First-principles data

[PBEsol] CdZn2O3 (No. 186): average volume per atom = 13.2 Å³ per atom
[PBEsol] Hf2Mo3SiCN3 (No. 44): density of states N(E) averaged over approximately EF ± 0.2 eV = 0.368 states/eV per atom
[PET-OMat-S (machine-learned potential)] RuAl5 (No. 167): lowest Γ-point phonon frequency excluding acoustic modes (imaginary reported as negative) = 70.91 cm-1
[GW (G₀W₀@PBE)] GaAlAs2 (P3m1), -0.8% biaxial strain in the (0001) plane: computed Eg^dir = 1.599 eV
[PBEsol] HfZrCrN3 (No. 156): density of states N(E) averaged over approximately EF ± 0.4 eV = 0.307 states/eV per atom, largest local magnetic moment (spin contribution) = 1.956 Bohr magnetons
[PET-OMat-S (machine-learned potential)] Mg2CrB6 (No. 191): elastic stiffness c44 = 91.19 GPa
[PBE] SnO2 (No. 154): relative total energy (C2221 phase taken as zero) = -41.50 meV atom⁻¹
[RPBE] Sn2O (No. 164): average volume per atom = 20.8 Å³ per atom
[r²SCAN] LiMnAs (No. 129), +2% strain applied along the [110] axis: computed bandgap = 0.00 eV
[r²SCAN] Ba2ZrTiO6 (P4/mmm), at 2 GPa (remark: doubtful): electron effective mass = 0.72 m_0
[PBE] B2 WMo (Pm-3m): enthalpy of formation = -0.01 eV/atom
[PBE] Mo2C (No. 60): unit cell dimension a = 4.739 Å, b-axis lattice constant = 6.062 Å, lattice constant c = 5.218 Å, ρ_calc = 9.036 g/cm^3, average nearest-neighbour interatomic distance = 2.097 Å, minimum first-shell distance around Mo = 2.097 Å [expt.: a = 4.733, b = 6.029, c = 5.205 Å (orthorhombic beta phase, 300 K, Pbcn setting, powder XRD, on the paper's own axes), density 9.18 g/cm³ (β, orthorhombic)]
[SevenNet-0 (machine-learned potential)] ScAlN2 (I41/amd): average volume per atom = 10.2 Å³ per atom
[LDA] CsSnF3 (No. 221): νH = 0.367, polycrystalline longitudinal elastic wave velocity vl = 4.026 km s⁻¹, shear sound speed (polycrystalline) = 1.845 km s⁻¹, elastic-constant Debye temperature TD = 229.4 K
[PBEsol] ordered In0.5Ga1.5O3 (No. 146), -2% isotropic strain within the (0001) plane (remark: doubtful): hole eff. mass (directional harmonic avg.) = 1.377 m_0
[PBE] Co (Fm-3m): net magnetization = 1.71 μ_B/atom [expt.: saturation moment per atom 1.7 μB (fcc, approximate value)]